Simulation summary

r2SCAN+rVV10 predicts that YZnRhGe2 (I-4m2) has a formation enthalpy of -0.72 eV atom⁻¹.
DFT-r2SCAN predicts that P substituting for S (site 3 of 7) in TaMo3S7Se (P3m1) (1 in 28) has a density of states within about 0.4 eV of the Fermi energy of 0.176 states/eV per atom.
DFT-HSE06 predicts that a hexagonal Hf4GaSnN2(11-20) slab (P-6m2) (d_slab = 8.0 Å) has an E_vac − E_F of 3.44 eV.
r2SCAN+rVV10 predicts that a neutral Al-on-Sb antisite (site 2 of 5) in Ga5AlPSb5 (P1) (24-atom cell) has a theoretical energy gap between occupied and unoccupied states of 0.000 eV.
mBEEF gives a neutral Mn-on-P antisite (site 1 of 3) in La2MnIr3P4 (P-4m2) (30-atom cell, from the pure elements) (remark: doubtful: it includes the strain energy of another functional's geometry) a ΔE_f of -0.52 eV.
DFT-PBEsol predicts that the (110) surface of MoNiCu2 (P4mm) (9.1 Å film) has a theoretical band gap of 0.00 eV.
DFT-r2SCAN predicts that Ca2SnS3O (Pmc21) has a m_e* of 0.34 m0.
DFT-HSE06 gives an orthorhombic CaMgGe(100) slab (Pnma) (d_slab = 7.4 Å) a γ_surf of 0.87 J/m2.
DFT-PBEsol gives orthorhombic YFe6Ga6 (Immm) a density of states within about 0.4 eV of the Fermi energy of 0.581 states/eV per atom, a spin polarization near the Fermi level of -26.68 % and a maximum local spin moment of 1.897 Bohr magnetons. In the lab, YFe6Ga6 (alloy, I4/mmm) shows an ordered moment of 1.68 μB (for Fe, 15 K, neutron powder diffraction).
DFT-HSE06 predicts that a trigonal CoNi3Cu2(0001) slab (P-3m1) (d_slab = 12.2 Å) has a magnetic moment per atom of 0.73 μB/atom.
TASK predicts that a Mo substitutional on W in hexagonal VW2CN2 (P-6m2) (1 of 8 replaced) has a density of states within about 0.4 eV of the Fermi energy of 0.342 states/eV per atom.
DFT-PBEsol gives a Na substitutional on Ta in rocksalt tantalum(IV) carbide (Fm-3m) (1 of 27 replaced) (remark: doubtful) an energy of substitution of 3.48 eV.
HSE06+D3(BJ) predicts that a Pb substitutional on As in monoclinic Sb2AsS2 (C2/m) (1 of 6 replaced) (remark: doubtful: it includes the strain energy of another functional's geometry) has an energy of substitution of 1.16 eV.
DFT-HSE06 gives monoclinic Au8In3 (C2/m) a density of states within about 0.4 eV of the Fermi energy of 0.226 states/eV per atom.
DFT-HSE06 predicts that an As substitutional on N (next to 3 Ga and 1 In) in orthorhombic ordered In0.5Ga0.375Al0.125N (Cmm2) (1 of 16 replaced) has a theoretical max. energy gap near E_F of 0.681 eV and a theoretical energy gap between occupied and unoccupied states of 0.681 eV.
DFT-r2SCAN gives a Mo substitutional on Ti in tetragonal TiMn2Pt (P4/mmm) (1 of 8 replaced) an energy of substitution of 1.66 eV.
HISS gives a two-dimensional crystal of VPt3S2Se6 an E_vac − E_CBM of 4.85 eV.
HISS predicts that trigonal TiMn2S6 (P-3m1) has a theoretical max. energy gap near E_F of 0.283 eV, a theoretical energy gap between occupied and unoccupied states of 0.283 eV and a maximum local spin moment of 3.577 Bohr magnetons.
HISS gives a cubic Y6Al2O(111) slab (Fm-3m) (d_slab = 21.8 Å) (remark: doubtful: it includes the strain energy of another functional's geometry) a γ_surf of 1.08 J/m2.
r2SCAN+SOC gives a neutral F interstitial in Rb2LiCdF6 (Fm-3m) (40-atom cell, from the pure elements) (remark: doubtful: it includes the strain energy of another functional's geometry) a ΔE_f of 0.65 eV.
PET-OMat-S (machine-learned potential) predicts that BaFe2Si2 (I4/mmm) has a G_VRH of 45.63 GPa, an E_VRH of 111.7 GPa, an elastic stiffness constant C11 of 167.7 GPa, an elastic stiffness constant C12 of 47.17 GPa, an elastic stiffness constant C13 of 38.79 GPa and an elastic stiffness constant C33 of 72.82 GPa.
DFT-HSE06 gives a double perovskite LiLa2ReO6(010) slab (d_slab = 8.5 Å) a theoretical band gap of 1.50 eV.
DFT-HSE06 predicts that monoclinic Si2SO3 (C2) has a G_VRH of 31.71 GPa, an E_VRH of 71.57 GPa, a SiS2–SiO2 mixing energy (I-42d endmembers as reference) of 66.24 meV per atom, a ν_VRH of 0.129, a longitudinal wave velocity of the polycrystalline aggregate of 5.785 km s⁻¹ and a transverse wave speed c_T in a polycrystalline solid of 3.777 km s⁻¹.
DFT-HSE06 gives a rhombohedral ScZr2Rh4Zn(11-20) slab (R-3m) (d_slab = 4.5 Å) an E_vac − E_F of 3.94 eV.
rev-vdW-DF2 predicts that ZnAl2O4 spinel (Fd-3m) has a theoretical max. energy gap near E_F of 4.094 eV and a theoretical energy gap between occupied and unoccupied states of 4.094 eV.
PET-MAD-S 1.6 (machine-learned potential) predicts that hexagonal Y3CuAl5 (P-62m) has an elastic stiffness constant C44 of 73.08 GPa, a ν_VRH of 0.213, a longitudinal wave velocity of the polycrystalline aggregate of 5.746 km s⁻¹, a transverse wave speed c_T in a polycrystalline solid of 3.469 km s⁻¹ and an elastic Debye temperature θ_D of 418.6 K.
DFT-HSE06 predicts that Sb substituting for Au in Hf2AuN (P63/mmc) (1 in 8) has a density of states within about 0.4 eV of the Fermi energy of 0.308 states/eV per atom.
DFT-PBEsol gives triclinic RbSeS2 (P1) a hole effective mass (harmonic mean over directions) of 1.021 m0, a G_VRH of 6.72 GPa, an E_VRH of 17.36 GPa, a ν_VRH of 0.291, a longitudinal wave velocity of the polycrystalline aggregate of 2.642 km s⁻¹ and a transverse wave speed c_T in a polycrystalline solid of 1.434 km s⁻¹.
MACE-MPA-0 (machine-learned potential) gives monoclinic TaPd2Au6 (C2/m) a bulk modulus of 149 GPa.
DFT-r2SCAN predicts that hexagonal HfNi6Zn (P-6m2) has an a-axis lattice constant of 5.164 Å, a cell length c of 4.114 Å, a density ρ of 10.42 g/cm3, an average nearest-neighbour interatomic distance of 2.493 Å and a Ni–neighbour distance averaged over the 12 closest atoms of 2.557 Å.
DFT-r2SCAN predicts that a neutral Ca interstitial in tetragonal ordered CaPt2Ga1.5Al0.5 (P-4m2) (30-atom simulation cell) has a displacement d_max of the most displaced host atom of 1.071 Å.
r2SCAN+D3(BJ) predicts that monoclinic ScAu8Ag2 (C2/m) has a theoretical band gap of 0.00 eV.